DFT results

Calculations on magnesium indium aluminum oxide (Mg2InAl3O8) (Cm) (-1.6% isotropic strain within the (100) plane) with PBEsol+D3(BJ) yield a calculated lowest direct bandgap of 3.226 eV. With PBEsol, we obtain for FeCu2SSe2 (P3m1) (uniaxial [11-20] strain of +2%) a density of states within about 0.4 eV of the Fermi energy of 0.511 states/eV per atom, a spin polarization P close to the Fermi level of -13.33 %, a highest spin moment of any atom of 2.576 Bohr magnetons, an energy difference ΔE with respect to the unstrained lattice of 0.896 meV atom⁻¹ and a uniaxial stress σ (positive in tension) of 1.107 GPa. Calculations on indium gallium oxide (InGaO3) (I4/mcm) (pressure: 7.5 GPa) with r2SCAN yield a calculated band gap of 1.0 eV. In the lab, InGaO3 (β-Ga2O3 type, C2/m) at ambient pressure shows a band gap of 3.3 eV (approximate). With PBEsol, we obtain for ordered In1.5Al0.5O3 (Cm) a mean atomic volume of 12 Å3/atom. With SevenNet-0 (machine-learned potential), we obtain for W4N3 (I4/mmm) a mean atomic volume of 11 Å3/atom. With PBE, we obtain for lanthanum yttrium aluminum oxide (LaYAl2O6) (I-42m) (-1.5% isotropic strain within the (001) plane) (remark: doubtful) a directionally averaged hole effective mass (harmonic mean) of 1.001 m_e. With PBE, we obtain for Ga3InN2As2 (Pm) a mean atomic volume of 18 Å3/atom. With PBE0@PBE, we obtain for barium strontium zirconium oxide (BaSrZr2O6) (Pmm2) a calculated lowest direct bandgap of 6.151 eV. Calculations on yttrium ruthenium tin silicide (YRu3SnSi) (P-6m2) (+2.4% isotropic strain within the (0001) plane) with PBE yield a mean atomic volume of 19 Å3/atom. With PBE, we obtain for K8SeO3 (Pm-3m) a bulk modulus of 22 GPa. With optB88-vdW, we obtain for tantalum selenide (TaSe2) (P63/mmc) (pressure: 4 GPa) a calculated band gap of 0.0 eV. In experiments on TaSe2 (2H, P63/mmc) at ambient pressure, the band gap is 0 eV (a metal, no gap). With PBE, we obtain for beta-cristobalite SiO2 (I-42d) a mean atomic volume of 16 Å3/atom. In experiments on SiO2 (P3221), the volume is 13.03 Å³/atom (diffraction). Calculations on Cd3Hg2S4Se (R3m) with HSE06 yield a calculated lowest direct bandgap of 0.810 eV. With r2SCAN+SOC, we obtain for Be3HgS2Se2 (Pmm2) (-2% isotropic strain within the (010) plane) a calculated lowest direct bandgap of 1.775 eV. Calculations on the Li-Ca-Au-Al compound LiCaAuAl (F-43m) with SevenNet-l3i5 (machine-learned potential) yield a mean atomic volume of 19 Å3/atom. With bond-order (force field), we obtain for zinc telluride (ZnTe) (+2.4% isotropic strain within the (001) plane) (remark: without LO-TO splitting) a highest phonon wavenumber at q = 0 (without LO–TO splitting) of 238 cm-1. As measured, unstrained ZnTe (F-43m) has a highest zone-centre phonon of 176.8 cm⁻¹ (inelastic neutron scattering at room temperature). With MACE-MPA-0+D3(BJ) (machine-learned potential), we obtain for InSbSe2Te (R3m) (+2% isotropic strain within the (0001) plane) a lowest ω_opt(Γ) (< 0 if imaginary) of 40.89 cm-1. Calculations on aluminum arsenide (Al4As3) (R-3m) with LDA yield a density of states within about 0.2 eV of the Fermi energy of 0.299 states/eV per atom. Calculations on the Co-Al compound CoAl3 (P4/mmm) (uniaxial [100] strain of +1.2%) with PBE yield a lowest ω_opt(Γ) (< 0 if imaginary) of 90.88 cm-1. Calculations on L12 Au3Ag (Pm-3m) (biaxially strained by +1.5% in the (001) plane, cell otherwise fixed) with PBEsol yield a calculated band gap of 0.0 eV. Calculations on a 2D sheet of copper chloride (CuCl2) (uniaxial ΔL/L0 = +3% along the in-plane direction orthogonal to a shortest lattice vector) with HSE06 yield a highest spin moment of any atom of 0.586 Bohr magnetons. With PET-OMat-S (machine-learned potential), we obtain for ruthenium cobalt nickel silicide (RuCoNiSi6) (I4mm) an elastic stiffness coefficient c44 of 65.97 GPa. With SevenNet-0 (machine-learned potential), we obtain for europium strontium selenide (EuSrSe2) (P4/mmm) a lowest ω_opt(Γ) (< 0 if imaginary) of 54.27 cm-1. Calculations on cobalt indium oxide (Co8InO13) (R-3) with r2SCAN yield a highest spin moment of any atom of 2.690 Bohr magnetons.